Simulation summary

crystal  symmetry  case  lab value  functional  result
Zr₂CN  P4/mmm  -  -  DFT-PBEsol  lattice constant a 3.263 Å; lattice constant c 4.611 Å; density 7.050 g/cm³; mean distance to the nearest neighbour 2.306 Å; shortest distance from C to its first shell of neighbours 2.306 Å; longest distance from C to its first shell of neighbours 2.307 Å
In₂AsP  P4̄m2  -  -  DFT-PBE  lattice constant a 4.293 Å; lattice constant c 6.075 Å; density 4.976 g/cm³; mean distance to the nearest neighbour 2.615 Å
SrAl₂ZrO₆  R32  -  -  DFT-PBE  lattice constant a 5.311 Å; lattice constant c 12.93 Å; density 5.186 g/cm³; mean distance to the nearest neighbour 1.976 Å
In₄P₂AsSb  Pmm2  +1.5% [010] uniaxial strain  -  DFT-PBE  lattice constant a 4.441 Å; lattice constant b 4.371 Å; lattice constant c 12.27 Å; density 5.004 g/cm³; mean distance to the nearest neighbour 2.659 Å; shortest distance from Sb to its first shell of neighbours 2.816 Å
titanium disulfide  P6₃/mmc  -1% [0001] uniaxial strain  unstrained TiS2 (P-3m1): density = 3.22 g/cm³ (approximate)  rVV10  lattice constant a 3.378 Å; lattice constant c 11.84 Å; density 3.179 g/cm³; mean distance to the nearest neighbour 2.462 Å; shortest distance from Ti to its first shell of neighbours 2.462 Å; longest distance from Ti to its first shell of neighbours 2.462 Å
In₂AlGaO₆  R3  (0001)-plane biaxial strain: -3%  -  DFT-PBE  lattice constant a 5.107 Å; lattice constant c 14.12 Å; density 6.596 g/cm³; mean distance to the nearest neighbour 1.948 Å; shortest distance from Ga to its first shell of neighbours 1.940 Å; longest distance from Ga to its first shell of neighbours 2.103 Å
Y₃Ni₂Si₃  Cmcm  -  -  DFT-PBE  lattice constant a 4.144 Å; lattice constant b 10.16 Å; lattice constant c 13.87 Å
Ga₂AsSb  P3m1  -  -  DFT-PBE  lattice constant a 4.222 Å; lattice constant c 6.961 Å; density 5.193 g/cm³; mean distance to the nearest neighbour 2.547 Å
Ta₂Nb₃C₂N₃  Amm2  (001)-plane biaxial strain: +1.2%  -  DFT-r2SCAN  lattice constant a 2.901 Å; lattice constant b 3.032 Å; lattice constant c 25.66 Å; density 10.40 g/cm³; mean distance to the nearest neighbour 2.246 Å; shortest distance from N to its first shell of neighbours 2.221 Å
AgCuBr₂  P3m1  -  -  DFT-PBEsol  lattice constant a 4.063 Å; lattice constant c 7.023 Å; density 5.477 g/cm³; mean distance to the nearest neighbour 2.477 Å
Ge₇Si₃  R3m  -  -  DFT-PBE  lattice constant a 4.012 Å; lattice constant c 49.06 Å; density 4.316 g/cm³; mean distance to the nearest neighbour 2.434 Å; shortest distance from Si to its first shell of neighbours 2.365 Å; longest distance from Si to its first shell of neighbours 2.448 Å
RuFeNiAl  F-43m  -1.6% uniaxial strain along [111]  -  DFT-PBE  lattice constant a 5.865 Å; density 7.991 g/cm³; mean distance to the nearest neighbour 2.501 Å; shortest distance from Al to its first shell of neighbours 2.497 Å; longest distance from Al to its first shell of neighbours 2.553 Å; mean transverse strain 0.379 %
HfSiSe  P4/nmm  -  a = 3.63, c = 8.32 Å, density = 8.65 g/cm³ (tetragonal, X-ray density)  DFT-PBEsol  lattice constant a 3.589 Å; lattice constant c 8.199 Å; density 8.980 g/cm³; mean distance to the nearest neighbour 2.667 Å; shortest distance from Se to its first shell of neighbours 2.732 Å; longest distance from Se to its first shell of neighbours 3.203 Å
TiTa  P3m1  at 1.5 GPa  -  DFT-PBEsol  lattice constant a 2.880 Å; lattice constant c 14.42 Å; density 11.01 g/cm³; mean distance to the nearest neighbour 2.862 Å; shortest distance from Ta to its first shell of neighbours 2.880 Å; longest distance from Ta to its first shell of neighbours 3.015 Å
Y₃Sc₂GaN₆  P3m1  (112̄0)-plane biaxial strain: -0.8%  -  DFT-PBEsol  lattice constant a 3.278 Å; lattice constant c 15.75 Å; density 5.744 g/cm³; mean distance to the nearest neighbour 2.280 Å; shortest distance from N to its first shell of neighbours 2.180 Å; longest distance from N to its first shell of neighbours 2.386 Å
Au3Ag4In5  Cm  -  -  DFT-r2SCAN  lattice constant a 9.569 Å; lattice constant b 5.711 Å; lattice constant c 9.525 Å; density 10.85 g/cm³; mean distance to the nearest neighbour 2.802 Å; β of the conventional cell 110.2 °